1. LiMnP₂O₇ (P2₁, #4): r2SCAN+U calculated VBM–CBM gap 1.53 eV
2. MgPoF₆ (R-3, #148): HSE06 hybrid DFT calculated smallest valence-to-conduction band separation at the same k-point 6.72 eV
3. 4H-strontium manganese trioxide: r2SCAN+rVV10 ΔEf -2.71 eV/atom
4. ThPtP (P-6m2): r2SCAN meta-GGA atomic volume 20.4 Å3/atom
5. Lu₄In₂O₉ (C2/m, #12): HSE06 hybrid DFT calculated smallest valence-to-conduction band separation at the same k-point 4.28 eV, volumetric mass density 9.35 g cm⁻³
6. CsVH₃ (P6₃/mmc, #194): r2SCAN+rVV10 volumetric mass density 3.60 g cm⁻³, ΔE vs. competing phases -67 meV atom⁻¹, cohesive energy (E_coh) 2.91 eV/atom
7. Ce₂Ru₅Si₄ (Fmmm, #69): r2SCAN meta-GGA atomic volume 17.1 Å3/atom
8. Mg5Co2O7 (C2/m): r2SCAN+U volumetric mass density 4.43 g cm⁻³, ΔE vs. competing phases 2 meV atom⁻¹
9. CaZrCoSi (P4/nmm, #129): GGA-PBE calculated VBM–CBM gap 0.00 eV
10. Li2CoCl4 (Cmmm): r2SCAN+U fit to orders magnon bandwidth from energy mapping 5 meV, Curie–Weiss temperature ΘCW from exchange parameters fitted to magnetic orderings 8 K, magnon speed from a fit to the energies of magnetic configurations 0.9 km s⁻¹, mean-field T_N from exchange constants fitted to magnetic orderings 18 K
11. barium titanium selenide (C222₁, #20): r2SCAN meta-GGA calculated VBM–CBM gap 0.00 eV [measured: BaTiSe3 (P31c): band gap 0.2 eV (lowest absorption edge in polarised infrared transmission)]
12. CdSnSeCl2 (Cmcm): G0W0 with the Bethe-Salpeter equation (from r2SCAN) calculated optical energy gap from BSE on top of G0W0 3.38 eV, lowest G₀W₀-BSE excitation energy at Q = 0 3.42 eV, calculated binding energy of the exciton associated with the optical gap 0.23 eV
13. KMgAs (P4/nmm, #129): GGA-PBE magnetic moment per atom 0.00 Bohr magnetons per atom
14. Li7NbO6 (R3): r2SCAN meta-GGA volumetric mass density 3.08 g cm⁻³, ΔE vs. competing phases 39 meV atom⁻¹, cohesive energy (E_coh) 4.79 eV/atom
15. Si₃B₁₈As₈S (P321, #150): r2SCAN+rVV10 atomic volume 13.7 Å3/atom
16. ThVH₄ (I4₁/amd, #141): r2SCAN meta-GGA ΔEf -0.28 eV/atom
17. KFe₂F₆ (Cmmm, #65): r2SCAN meta-GGA volumetric mass density 3.48 g cm⁻³, cohesive energy (E_coh) 4.42 eV/atom
18. BaHg₂Sn₂ (P6₃/mmc, #194): r2SCAN meta-GGA atomic volume 32.6 Å3/atom
19. BaNpN₂ (P6₃/mmc, #194): r2SCAN meta-GGA volumetric mass density 9.40 g cm⁻³, ΔE vs. competing phases -25 meV atom⁻¹, cohesive energy (E_coh) 5.25 eV/atom, density of states at the Fermi level 0.51 per eV per atom
20. neptunium(III) fluoride (P6₃/mmc, #194): r2SCAN meta-GGA ΔEf -4.15 eV/atom
21. LaHBr₂ (P6₃/mmc, #194): HSE06 hybrid DFT calculated VBM–CBM gap 4.86 eV
22. Eu₂MgH₆ (P-3m1, #164): r2SCAN meta-GGA volumetric mass density 5.44 g cm⁻³, ΔE vs. competing phases 7 meV atom⁻¹, cohesive energy (E_coh) 2.78 eV/atom
23. zinc-blende GeSi (F-43m): DD-RSH-CAM with spin-orbit coupling calculated VBM–CBM gap 0.95 eV [measured: Si0.5Ge0.5 (alloy, amorphous): optical gap 1.45 eV (film, hydrogenated a-Si,Ge:H, about 50 at.% Ge, glow discharge, Tauc plot)]
24. RbCoO₂ (I-42d, #122): r2SCAN meta-GGA calculated VBM–CBM gap 0.25 eV
25. CaMgPt₂ (P6₃/mmc, #194): r2SCAN meta-GGA volumetric mass density 9.69 g cm⁻³, ΔE vs. competing phases 125 meV atom⁻¹, cohesive energy (E_coh) 4.62 eV/atom, density of states at the Fermi level 0.30 per eV per atom
26. SnF2 (I4mm): optB86b-vdW ΔEf -2.30 eV/atom [measured: SnF2 (C2/c): formation enthalpy -2.322 eV per atom (at 298 K, by solution calorimetry)]
27. Pt₂MnAl (I4/mmm, #139): GGA-PBE magnetic moment per atom 0.00 Bohr magnetons per atom
28. Sm₄Mg₁₃Ni₄Cd₃ (Immm, #71): r2SCAN meta-GGA volumetric mass density 4.83 g cm⁻³, ΔE vs. competing phases 37 meV atom⁻¹, density of states at the Fermi level 0.57 per eV per atom
29. K2NiF5 (Cmmm): r2SCAN+U largest atom-resolved magnetic moment 0.90 μB, magnetization 0.00 T, energetic preference for ferromagnetism over the lowest-lying alternative ordering -89 meV per magnetic atom
30. Au₂MnGa (P4/mmm, #123): r2SCAN meta-GGA largest atom-resolved magnetic moment 4.24 μB, magnetization 0.00 T, absolute spin polarisation at the Fermi level 0.0 %, energetic preference for ferromagnetism over the lowest-lying alternative ordering -3.6 meV per magnetic atom
31. Sr₂HgS₃ (Cmcm, #63): r2SCAN meta-GGA calculated VBM–CBM gap 2.64 eV
32. C4AF (Ima2, #46): r2SCAN+U magnetic moment per atom 0.00 Bohr magnetons per atom